Computed values

At the r²SCAN level, wurtzite ZnTe [P63mc] shows a volume of 28.6 Å3/atom. As measured, it has a volume of 27.59 Å³/atom (diffraction).

According to r²SCAN, Co [Fd-3m, #227] has a volume of 11.2 Å3/atom. In experiments on Co (Fm-3m), the volume is 11.17 Å³/atom (diffraction).

According to rVV10, InGa3Se4 [P3m1, #156] has a volume of 26.8 Å3/atom.

According to r²SCAN, NbPbS2 [P63/mmc, #194] has a volume of 22.0 Å3/atom.

According to PET-OMat-S (machine-learned potential), KBiSn2O6 [P4/mmm, #123] has a volume of 13.8 Å3/atom.

At the PBEsol level, RuCoSi4 [R-3m, #166] shows a volume of 13.6 Å3/atom.

At the PBE level, TaNb3C4 [C2/m, #12] (at 4.5 GPa) shows a volume of 11.2 Å3/atom.

According to r²SCAN, Ag3Zn3Sn2 [Pmm2, #25] has a volume of 18.7 Å3/atom.

At the PET-OMat-S+D3(BJ) (machine-learned potential) level, MgZnO2 [P3m1] (+2.4% biaxial strain in the (0001) plane) shows a volume of 12.2 Å3/atom.

According to rSCAN, rock-salt InN has a volume of 12.5 Å3/atom. Experimentally, InN (P63mc) has a volume of 15.39 Å³/atom (diffraction).

According to PET-MAD-S 1.6 (machine-learned potential), PbSi3C2Ge2 [Cmm2, #35] has a volume of 17.0 Å3/atom.

At the PBE level, Nd2Co3Ge5 [Ibam] shows a volume of 17.1 Å3/atom.

At the PBEsol level, TaNbCrN3 [Imm2, #44] shows a volume of 9.9 Å3/atom.

According to PBEsol, Cs2S [P63/mmc, #194] has a volume of 36.0 Å3/atom. When Cs2S (Pnma) is measured, the volume is 39.93 Å³/atom (diffraction).

At the PET-MAD-S 1.6 (machine-learned potential) level, Au3InBi4 [P-3m1, #164] shows a volume of 27.1 Å3/atom.

According to PBE, rock-salt ZrN (remark: doubtful) has a volume of 12.1 Å3/atom. As measured, it has a volume of 11.99 Å³/atom (diffraction).

According to PBE+D3(BJ), Sb2Sr2ZnFe2O8 [I4/mmm, #139] has a volume of 13.5 Å3/atom.

At the rigid-ion Morse (force field) level, ZrTi3O8 [P-4m2, #115] (ε_biax = -1.2% in the (001) plane) shows a volume of 12.1 Å3/atom.

At the PBE level, WMo3N2 [C2/m, #12] shows a volume of 12.3 Å3/atom.

According to PBE, GeRuSe4 [Cmmm, #65] (at 2 GPa) has a volume of 21.9 Å3/atom.

At the PBE+D3(BJ) level, CsCaBr3 [P63/mmc, #194] shows a volume of 37.0 Å3/atom.

At the PBE level, VTaSe4 [Cmmm] shows a volume of 22.8 Å3/atom.

At the Tersoff (force field) level, GeSi3 [Pmm2, #25] (at 1 GPa) shows a volume of 20.4 Å3/atom.

According to r2SCAN+D4, alpha-BeCl2 [Ibam] has a volume of 22.0 Å3/atom. In experiments on it, the volume is 22.58 Å³/atom (diffraction).

According to MACE-MPA-0 (machine-learned potential), WMoB4 [P63mc, #186] has a volume of 9.3 Å3/atom.

According to PET-OMat-S (machine-learned potential), In3GaO6 [R3, #146] has a volume of 12.4 Å3/atom.

According to PBE, BaCaTi2O6 [P4/mmm, #123] (ε_biax = +3% in the (110) plane) has a volume of 12.9 Å3/atom.

According to r2SCAN+rVV10, Bi5SbSe3Te3 [P3m1, #156] has a volume of 32.0 Å3/atom.

According to PET-OMat-S (machine-learned potential), Na3Pb2 [C2/m] has a volume of 31.7 Å3/atom.

At the PBEsol level, MnRuP2 [P21/m] shows a volume of 12.1 Å3/atom.

According to PBEsol, Cu2SeTe [P-6m2, #187] (uniaxial strain ∥ [0001]: -1.6%) has a volume of 18.0 Å3/atom.

According to rigid-ion Morse (force field), MgZr2O5 [Cmcm, #63] (ε_biax = -0.75% in the (001) plane) has a volume of 13.7 Å3/atom.